Calculated properties

* BAlN2, (11-20) film, about 9 Å thick (on the ordered crystal's own axes), with Sb for the outermost Al: optB88-vdW calculated energy band gap 3.1 eV
* ZnGeN<sub>2</sub>(11-20) in R3m, 4.8-Å-thick slab: DFT-PBE calculated energy band gap 0.6 eV; vs experiment: bulk ZnGeN2 (Pna21): band gap = 3.2 eV (powder, diffuse reflectance at room temperature)
* Sn<sub>2</sub>CuAu in P-3m1: DFT-PBEsol calculated energy band gap 0.0 eV
* B2NP in P3m1, (11-20) surface, 8.7 Å film: HSE06@PBE calculated energy band gap 1.7 eV
* TiZrSnHfS<sub>8</sub> in P2/m: DFT (r2SCAN) calculated energy band gap 0.0 eV
* InSn in P4/mmm, (110) surface, 9.4 Å film: DFT (LDA) calculated energy band gap 0.0 eV; vs experiment: bulk InSn (phase not stated): band gap = 0 eV (a metal, no gap)
* Al<sub>3</sub>Ga<sub>3</sub>AsP<sub>5</sub> in Cm: PBE0@PBE calculated energy band gap 2.8 eV
* Sn<sub>3</sub>Pt<sub>2</sub> in P6<sub>3</sub>/mmc: DFT (LDA) calculated energy band gap 0.0 eV
* Mo<sub>2</sub>Nb(010) in Fmmm, 6.8-Å-thick slab: DFT-PBEsol calculated energy band gap 0.0 eV
* zincite (ZnO): GLLB-SC calculated energy band gap 2.2 eV; vs experiment: band gap = 3.44 eV
* NiPdCoFe<sub>3</sub>(010) in Amm2, 7.4-Å-thick slab: DFT-PBE calculated energy band gap 0.0 eV
* In<sub>2</sub>NP(11-20) in P3m1, 5.8-Å-thick slab: HSE03 calculated energy band gap 1.1 eV
* PtLi<sub>2</sub>(11-20) in P6/mmm, 12.5-Å-thick slab: PBE+SOC calculated energy band gap 0.0 eV
* InAlMg<sub>2</sub> in P2/m: DFT (LDA) calculated energy band gap 0.0 eV
* In<sub>2</sub>CuPS<sub>2</sub>(100) in I-4m2, 4.0-Å-thick slab: hybrid DFT (HSE06) calculated energy band gap 1.9 eV
* ZnCd<sub>2</sub>MgS<sub>2</sub>O<sub>2</sub> in Amm2: HSE06@PBE calculated energy band gap 2.2 eV
* beta-PbO in Pbcm, sheet, 2 layers: r²SCAN+rVV10 calculated energy band gap 2.7 eV; vs experiment: bulk PbO (orthorhombic, Pbcm): band gap = 2.7 eV (indirect)
* Zn5S2Se2Te in I-4m2, (100) surface, 8.1 Å film: hybrid DFT (HSE06) calculated energy band gap 2.5 eV
* SnGe<sub>2</sub>O<sub>6</sub> in C2/c: DFT-PBEsol calculated energy band gap 2.2 eV
* Au<sub>2</sub>LiMg<sub>3</sub> in P-3m1: WC calculated energy band gap 0.0 eV
* Al<sub>2</sub>GaScN<sub>4</sub>(110) in P4mm, 8.6-Å-thick slab: DFT-PBE calculated energy band gap 1.1 eV
* Al<sub>2</sub>PAs(11-20) in R3m, 9.9-Å-thick slab: HSE06@PBE calculated energy band gap 1.6 eV
* Sn<sub>4</sub>MgSe<sub>3</sub>Te<sub>2</sub> in Cm: HSE06@PBE calculated energy band gap 0.5 eV
* Sb<sub>2</sub>S<sub>3</sub> in C2/m, atomically thin sheet, thickness of 2 layers: PBE+D3(BJ) calculated energy band gap 1.1 eV; vs experiment: bulk Sb2S3 (orthorhombic): band gap = 1.7 eV (0 K, approximate)